Computed values

Formula	Space group	System	Theory	Remark	Result	measured
B7NP6	I-4m2	-	DD-RSH-CAM	-	calculated smallest direct gap 1.337 eV	-
rhombohedral Al₃Ga₄InP₈	#160	-	DFT-HSE06	-	calculated smallest direct gap 2.135 eV	-
monoclinic Ag₂Se₃Si	#14	-	DFT-PBEsol	-	calculated smallest direct gap 0.687 eV	-
rhombohedral CO₂	#166	at 6 GPa	GW (G0W0 from r2SCAN)	-	calculated smallest direct gap 11.98 eV	-
SnPtS2Se2	C2/m	-	PBE0	-	calculated smallest direct gap 2.335 eV	-
cubic Be₃HgTe₄	#215	(110) in-plane biaxial strain of +3%, no out-of-plane cell relaxation	DFT-HSE06	-	calculated smallest direct gap 1.690 eV	-
rhombohedral BeSTeZn	#160	-	DFT-HSE06	-	calculated smallest direct gap 1.777 eV	-
orthorhombic Cd₂HgSSe₂	#36	-	DFT-HSE06	-	calculated smallest direct gap 1.182 eV	-
orthorhombic La₄O₄Se₃	#38	-1.6% (010) biaxial strain	r2SCAN+D3(BJ)	-	calculated smallest direct gap 1.538 eV	unstrained La4O4Se3 (Amm2): band gap 1.89 eV (diffuse reflectance)
tetragonal Al₂KLiS₄	#82	-	DSH	-	calculated smallest direct gap 5.697 eV	-
rhombohedral CdHg₃MgS₅	#160	-	DFT-HSE06	-	calculated smallest direct gap 1.130 eV	-
KTe	Pbam	-0.8% biaxial strain in the (001) plane	DFT-HSE06	-	calculated smallest direct gap 1.625 eV	-
cubic LiRhSiTi	#216	-	DD-RSH-CAM	-	calculated smallest direct gap 2.191 eV	-
rhombohedral Cd₄MgS₂Te₃	#160	-	LAK	-	calculated smallest direct gap 0.729 eV	-
monoclinic Hg₂SSe₃Te₂	#8	+0.75% (001) biaxial strain	HSE06+D3(BJ)	-	calculated smallest direct gap 1.077 eV; energy relative to the unstrained cell 1.050 meV/atom; mean in-plane stress, positive in tension 0.874 GPa	-
monoclinic GaIn₃S₃Se	#6	-1% (001) biaxial strain	DFT-PBEsol	doubtful: it relaxed to a cell whose proportions differ from the given one's by over 8%	calculated smallest direct gap 1.460 eV	-
tetragonal CuI₄Tl	#82	-	DFT-HSE06	-	calculated smallest direct gap 1.276 eV	-
Cs2ZnCl4	I4/mmm	-	BEEF-vdW	-	calculated smallest direct gap 3.435 eV	-
rhombohedral S₂Se₂TeZn₅	#160	+1.5% (101̄0) biaxial strain	DFT-HSE06	-	calculated smallest direct gap 1.024 eV; energy relative to the unstrained cell 3.678 meV/atom; mean in-plane stress, positive in tension 1.688 GPa	-
tetragonal AgAlSe₂	#115	-	DFT-HSE06	-	calculated smallest direct gap 1.810 eV	AgAlSe2 (I-42d): band gap 2.5 eV
Ba3Hf2ZrO9	Cmmm	-	DFT-PBEsol	-	calculated smallest direct gap 3.532 eV	-
YSeO3F	P21/m	-1.5% uniaxial strain along [100]	GW (G0W0 from r2SCAN)	-	calculated smallest direct gap 6.799 eV	-
tetragonal KNaO	#129	-	DFT-r2SCAN	-	calculated smallest direct gap 3.178 eV	-
orthorhombic ordered Ti₀.₅Zr₀.₅O₂	#26	-	DD-r2SCANH	-	calculated smallest direct gap 5.873 eV	Ti0.5Zr0.5O2 (alloy, Pbcn): band gap 3.65 eV (diffuse reflectance at room temperature)
orthorhombic Hg₂PbSeTe₃Zn	#25	in the unit cell of ZnCdHg₂SeTe₃	DFT-HSE06	-	calculated smallest direct gap 1.348 eV	-
orthorhombic AsGa₃PSb	#21	-	CAM-B3LYP	-	calculated smallest direct gap 3.272 eV	-
LiAl2NbO6	R3	-	evGW@r2SCAN	-	calculated smallest direct gap 6.595 eV	-
cubic Mg₂Si	#225	+2.4% strain along the [001] axis, no transverse cell relaxation	WC	doubtful: the gap is so narrow that the bands may be crossed or inverted	calculated smallest direct gap 1.679 eV	unstrained Mg2Si (Fm-3m): smallest direct gap 2.17 eV (roughly, at 77 K, by reflectivity)
BeCd2Te3	Cmc21	on the lattice of BeHg2Te3	DFT-r2SCAN	-	calculated smallest direct gap 1.891 eV	-
Pb2SSe	C2/m	-3% biaxial strain in the (001) plane, other dimensions held	DFT-HSE06	-	calculated smallest direct gap 0.574 eV	unstrained PbS0.5Se0.5 (alloy, Fm-3m): band gap 0.33 eV (300 K)
CaBeSe2	I-42d	-	DFT-PBEsol	-	calculated smallest direct gap 2.157 eV	-
rhombohedral Al₄AsNP₂	#160	-	r2SCAN0	-	calculated smallest direct gap 1.462 eV	-